Crystal; Space group; Case; experimental value; Functional; Remark; Result
Ba2NH; R-3m; +0.5% biaxial strain in the (0001) plane; -; PBEsol; -; lattice strain perpendicular to the (0001) planes -0.367 %
Ti2Ag; I4/mmm; -1.5% (001) biaxial strain; -; PBEsol; -; "ρab (phonon-limited, 300 K) 29.33 uOhm cm; phonon-limited resistivity along the c axis at 300 K 21.95 uOhm cm; λep 0.415; average distance an electron travels between collisions at 300 K 5.680 nm"
LiH; Fm-3m; -; shear modulus = 35.6 GPa (polycrystal, 298 K, 7Li isotope, ultrasound), Young's modulus = 77.6 GPa (polycrystal, 298 K, 7Li isotope, ultrasound), C11 = 66.33 GPa (single crystal, 298 K, natural Li isotopes, adiabatic), C12 = 14.9 GPa (298 K, adiabatic, 7Li isotope), C44 = 42.4 GPa (single crystal, ultrasonic sound velocity); PBEsol; -; "VRH shear modulus G 44.75 GPa; Young's modulus E in the Hill approximation 95.72 GPa; C11 90.28 GPa; C12 10.46 GPa; C44 48.30 GPa; maximum phonon frequency at Γ (simulation cell) 1023 1/cm"
HfSn3O8; Immm; -; -; PBEsol; -; V/N 12.3 Å^3/atom
rock-salt cesium fluoride; -; ε_biax = -3% in the (001) plane, all other strains zero; -; GLLB-SC; doubtful; orientationally averaged effective hole mass (harmonic average) 1.048 mₑ
BeZnS2; P3m1; uniaxial strain ∥ [0001]: +3%; -; PBEsol; -; "lowest Γ-point phonon frequency excluding acoustic modes (imaginary reported as negative) 110.5 1/cm; average κL at 300 K 28.28 W m-1 K-1; κph(300 K) perpendicular to the c axis 30.19 W m-1 K-1; lattice contribution to the c-axis thermal conductivity at 300 K 24.44 W m-1 K-1; average lattice thermal conductivity of the isotopically pure crystal at 300 K 30.29 W m-1 K-1"
chalcopyrite-type LiPN2; -; uniaxial strain ∥ [100]: -1%; -; PBE; -; effective mass of electrons 0.44 mₑ
Mo2ZrTiN4; P4mm; -; -; PBEsol; -; mean density of states in a window of roughly ±0.2 eV centred on EF 0.619 states/eV per atom
Cd2HgSSe2; I-4m2; -; -; r2SCAN; -; orientationally averaged effective hole mass (harmonic average) 0.159 mₑ
Sc2GaAlN4; R3m; -; -; PBEsol; -; "C13 95.94 GPa; C33 485.6 GPa; C44 123.7 GPa; Poisson's ratio (Voigt–Reuss–Hill average) 0.238; vL (polycrystal) 9.095 km/s; polycrystalline shear wave velocity 5.332 km/s"
rhombohedral germanium telluride; -; ε_biax = +2% in the (0001) plane, all other strains zero; GeTe (R3m): hole mass = 0.3 m_e (2e+20 carriers per cm³, density-of-states); revPBE; -; orientationally averaged effective hole mass (harmonic average) 0.292 mₑ
cristobalite-type boron arsenate; I-4; -; -; PET-OMAD-S (machine-learned potential); -; "lowest Γ-point phonon frequency excluding acoustic modes (imaginary reported as negative) 204.9 1/cm; average κL at 300 K 44.23 W m-1 K-1; κph(300 K) perpendicular to the c axis 46.97 W m-1 K-1; lattice contribution to the c-axis thermal conductivity at 300 K 38.74 W m-1 K-1; average lattice thermal conductivity of the isotopically pure crystal at 300 K 44.37 W m-1 K-1"